Computed values

Formula & Symmetry & Case & Functional & Remark & Result & experiment \\
\hline
HfZrTi2N4 & Cmmm & under biaxial strain of +4.5% in the (001) plane & DFT-PBE & - & average volume per atom 12 Å3/atom & - \\
IrCu & P6_3/mmc & - & DFT-r2SCAN & doubtful: it includes the strain energy of another functional's geometry & formation enthalpy 0.1 eV per atom & - \\
cuprostibite (Cu2Sb) & - & - & DFT-PBE & - & electronic density of states near the Fermi level (within about 0.2 eV) 0.317 states/eV per atom & - \\
hexagonal NiSe & P63/mmc & - & MACE-MPA-0 (machine-learned potential) & - & average volume per atom 16 Å3/atom & volume = 15.51 Å³/atom (diffraction) \\
ordered Si0.5Sn0.5 & R-3m & - & DFT (LDA) & - & average volume per atom 26 Å3/atom & - \\
AuCu2 & P-3m1 & - & PET-OMAD-S (machine-learned potential) & - & average volume per atom 14 Å3/atom & - \\
B27 TiSi & - & - & DFT-PBE & - & lowest zone-center optical phonon frequency (negative if imaginary) 166.8 cm^-1 & - \\
MnCoNi2 & Pmmm & - & DFT-PBEsol & - & magnetic moment 0.0 μB/atom & - \\
rhombohedral Sb & - & (0001) in-plane biaxial strain of +2%, no out-of-plane cell relaxation & MACE-MPA-0 (machine-learned potential) & - & elastic strain energy 7.581 meV atom⁻¹; mean in-plane normal stress in the tension-positive convention 1.813 GPa & - \\
A15 Mo3Pt & Pm-3n & ε_[111] = -1.6%, uniaxial & MACE-MPA-0 (machine-learned potential) & - & elastic strain energy 1.880 meV atom⁻¹; uniaxial normal stress (compression negative) -2.402 GPa & - \\
Bi2TeO6 & R-3 & - & DFT-PBEsol & - & electron band mass 0.62 m₀ & - \\
CdI2 & - & two-dimensional crystal & HSE06@PBE & - & electron affinity (EA) 3.6 eV & - \\